Simulation summary

## HfSe2 (No. 166)
r²SCAN+D3(BJ) results
volume per atom: 25.7 Å3/atom

## RbIBr6 (R-3m)
PET-MAD-S 1.6 (machine-learned potential) results
elastic stiffness coefficient c44: 10.70 GPa
Poisson's ratio (Voigt–Reuss–Hill average): 0.296
longitudinal sound velocity vl (polycrystalline): 2.139 km s⁻¹
vt (polycrystal): 1.152 km s⁻¹
Debye temperature (elastic): 112.7 K

## C6H8As2O4 (P21/c)
rVV10 results
calculated bandgap energy: 0.00 eV

## Hf6VSb2 (No. 189), shear strain of +5.4% between the [1-100] and [0001] directions
MACE-MPA-0 (machine-learned potential) results
E(ε) − E(0): 13.57 meV atom⁻¹
shear stress component: 3.774 GPa

## Kr (No. 229)
r²SCAN+D4 results
volume per atom: 46.9 Å3/atom

## RbKZnS (F-43m)
DFT-HSE06 results
elastic stiffness coefficient c44: 8.62 GPa
Poisson's ratio (Voigt–Reuss–Hill average): 0.301
longitudinal sound velocity vl (polycrystalline): 3.116 km s⁻¹
vt (polycrystal): 1.661 km s⁻¹
Debye temperature (elastic): 175.5 K

## H8NC3Cl (No. 14), [010] axis strained uniaxially by -1.2%
DFT-HSE06 results
calculated smallest direct gap: 7.152 eV
mh* (harmonic average over directions): 3.398 m_0

## Cu3AsS4 (I-42m), at 3 GPa
DFT-PBEsol results
calculated bandgap energy: 0.00 eV
observed: Cu3AsS4 (I-42m) at ambient pressure: band gap 1.2 eV

## Sc2MnCo3 (P-3m1)
PET-OMat-S (machine-learned potential) results
elastic stiffness coefficient c44: 57.64 GPa
Poisson's ratio (Voigt–Reuss–Hill average): 0.291
longitudinal sound velocity vl (polycrystalline): 5.605 km s⁻¹
vt (polycrystal): 3.045 km s⁻¹
Debye temperature (elastic): 419.8 K

## NbS2 (No. 166), [11-20] axis strained uniaxially by -2%
rVV10 results
DOS near EF (about ±0.2 eV): 0.624 states/eV per atom
mean Fermi velocity ⟨vF⟩: 4.201 10⁵ m/s
E(ε) − E(0): 3.212 meV atom⁻¹
axial stress under uniaxial loading (tensile positive): -2.671 GPa

## Sb2SSe2 (No. 164)
rev-vdW-DF2 results
polycrystalline shear modulus in the Voigt-Reuss-Hill approximation: 16.67 GPa
Young's modulus (Voigt–Reuss–Hill average): 43.16 GPa
elastic stiffness coefficient c11: 82.44 GPa
elastic stiffness coefficient c12: 27.45 GPa
elastic stiffness coefficient c13: 18.57 GPa
elastic stiffness coefficient c33: 41.40 GPa

## Ga4Al4Sb5As3 (No. 156), (11-20) biaxial strain, ε∥ = -2.25%, ε⊥ = 0
optPBE-vdW results
E(ε) − E(0): 11.69 meV atom⁻¹
mean in-plane stress σ∥ (positive = tensile): -3.087 GPa

## Ni3CuAl4 (P2/m)
DFT-PBEsol results
volume per atom: 12.2 Å3/atom

## ordered In0.25Al0.75S (No. 186), (0001) in-plane biaxial strain of +2%
MS1 results
calculated smallest direct gap: 2.662 eV

## FePdNi (C2/m)
mBEEF results
volume per atom: 12.5 Å3/atom

## Mg2Zn3SSe4 (R3m), -3% biaxial strain in the (10-10) plane
DFT-r2SCAN results
unit-cell parameter c: 48.28 angstrom
mass per unit volume: 4.357 g/cm³
⟨dNN⟩: 2.416 angstrom
shortest Zn–X distance (X in the first shell): 2.303 angstrom
maximum distance from Zn to its first-shell neighbors: 2.464 angstrom
lattice strain Δd/d0 of the (10-10) planes: 2.753 %

## Pb2Mg2SSe3 (No. 99), at a pressure of 1.5 GPa
DFT-HSE06 results
calculated smallest direct gap: 1.515 eV

## RuO2 (C2/m), -0.5% biaxial strain in the (001) plane
DFT-PBEsol results
DOS near EF (about ±0.2 eV): 0.534 states/eV per atom
E(ε) − E(0): 0.470 meV atom⁻¹
mean in-plane stress σ∥ (positive = tensile): -1.121 GPa

## Co5Cu2 (Immm)
PET-OMat-S (machine-learned potential) results
polycrystalline shear modulus in the Voigt-Reuss-Hill approximation: 76.47 GPa
Young's modulus (Voigt–Reuss–Hill average): 200.7 GPa
Poisson's ratio (Voigt–Reuss–Hill average): 0.312
longitudinal sound velocity vl (polycrystalline): 5.580 km s⁻¹
vt (polycrystal): 2.915 km s⁻¹
Debye temperature (elastic): 435.0 K

## BaAl2ZrO6 (No. 14), at a pressure of 5 GPa
DFT-r2SCAN results
unit cell dimension a: 5.433 angstrom
b lattice parameter: 5.141 angstrom
unit-cell parameter c: 10.46 angstrom
mass per unit volume: 4.772 g/cm³
⟨dNN⟩: 1.855 angstrom
shortest Zr–X distance (X in the first shell): 1.996 angstrom

## ScZr3Cu4 (No. 139), 42% unlike-species pairs, I4/mmm ordering
DFT-PBEsol results
heat of formation: -0.14 eV atom⁻¹

## Sn2Pb2SSe3 (No. 156)
DFT-PBEsol results
CBM effective mass: 0.19 m_0

## H8Co3P2O12 (No. 14)
r²SCAN+rVV10 results
calculated bandgap energy: 1.59 eV

## ScNbMnFe (P-43m)
TM results
DOS near EF (about ±0.4 eV): 0.983 states/eV per atom
spin polarisation of the electronic states near the Fermi level: -6.22 %
largest atomic spin magnetic moment: 0.079 μB